Simulation summary

A palladium dopant on a platinum site (Pd_Pt) in BaPtSi₃ in I4mm, #107 (on 1 of 5 sublattice sites) was studied in r2SCAN, where its substitutional energy equals 0.72 eV. Within LDA, Ca₉In₄ (101) in I4/m, #87 (4.9 Å thick) is found to have a D(E) averaged from about 0.2 eV below to about 0.2 eV above E_F of 0.507 states/eV per atom. A phosphorus dopant on a selenium site (P_Se) in Ba₃In₂O₅Se in P4/mmm, #123 (on 1 of 4 sublattice sites) was studied in PBEsol, where its net spin magnetic moment per cell equals 1 μB and its maximum spin magnetic moment on a single atom equals 0.685 μB. Experiment gives La2O3 (P-3m1) a band gap of 5.4 eV (single crystal, optical absorption edge). Within HSE06, La₂O₃ in R-3, #148 is found to have a calculated largest gap near E_F of 4.903 eV and a calculated energy gap between occupied and unoccupied states of 4.903 eV. Within PBEsol, YPt₂Ge₂ in Cmme, #67 is found to have a D(E) averaged from about 0.4 eV below to about 0.4 eV above E_F of 0.509 states/eV per atom. PdAu₄SnAs₂ in Immm, #71 was studied in r2SCAN, where its D(E) averaged from about 0.4 eV below to about 0.4 eV above E_F equals 0.417 states/eV per atom. Within r2SCAN+D3(BJ), a germanium dopant on a tantalum site (Ge_Ta) (site 1 of 2) in 4Hb-TaS₂ in P6₃/mmc, #194 (on 1 of 12 sublattice sites) is found to have a D(E) averaged from about 0.4 eV below to about 0.4 eV above E_F of 0.469 states/eV per atom. VRuGa in I4mm, #107 was studied in PBEsol, where its Debye temperature from elastic constants equals 455.8 K. A neutral sulfur vacancy defect (Vac_S) (site 3 of 5) in Cd₆HgS₅Se₂ in R3m, #160 (relative to the pure elements, supercell of 42 atoms) was studied in r2SCAN+SOC (remark: doubtful: it includes the strain energy of another functional's geometry), where its defect formation enthalpy ΔH_f equals 3.15 eV. A neutral Sn vacancy in Li2MnSnSe4 in I-4 (32-atom cell, from the pure elements) was studied in r2SCAN+rVV10 (remark: doubtful: it includes the strain energy of another functional's geometry), where its defect formation enthalpy ΔH_f equals 5.35 eV. Ni₃In₂ (10-11) in P6₃/mmc, #194 (8.5 Å thick) was studied in r2SCAN+rVV10, where its work function φ equals 4.49 eV. Within HSE06, Sc₇AlN₈ in P2/m, #10 is found to have a calculated largest gap near E_F of 1.090 eV and a calculated energy gap between occupied and unoccupied states of 1.090 eV.